DFT results

| Formula | Symmetry | System | Functional | Remark | Result | measured |
|---|---|---|---|---|---|---|
| trigonal TaPt2S3Se3 | P3m1, trigonal | ε_[1-100] = -1.6%, uniaxial | HSE06+D3(BJ) | - | calculated E_gap 0.00 eV | - |
| tetragonal yttrium orthoniobate | I41/amd, tetragonal | - | DFT-r2SCAN | - | volume per atom 14.6 Å^3/atom | YNbO4 (C2/c): volume = 12.22 Å³/atom (diffraction) |
| GeBi2Se4 | R-3m | at 0.5 GPa | DFT (LDA) | without LO-TO splitting | top zone-centre optical mode 188 cm-1 | - |
| orthorhombic Al6P3As2Sb | Pmm2, orthorhombic | - | DFT-r2SCAN | doubtful | hole eff. mass (directional harmonic avg.) 0.388 m_0 | - |
| cubic CuAg3 | Pm-3m, cubic | - | DFT-r2SCAN | - | mass density 10.12 g/cm3; avg. NN distance r_NN 2.821 Å; length of lattice vector a 3.990 Å; ⟨d_NN⟩ (Cu site, 12-fold coordination) 2.821 Å | - |
| trigonal PtTeSe | P3m1, trigonal | - | OFR2 | - | average DOS within approximately ±0.2 eV of the Fermi level 0.327 states/eV per atom; mean Fermi velocity ⟨v_F⟩ 4.922 10⁵ m/s | - |
| monoclinic LuYTa2O8 | P2, monoclinic | - | DFT-HSE06 | - | electron effective mass 1.80 m_0 | - |
| InAl2As3 | Imm2 | at 2 GPa | PBEsol0 | - | calculated E_g^dir 2.648 eV | - |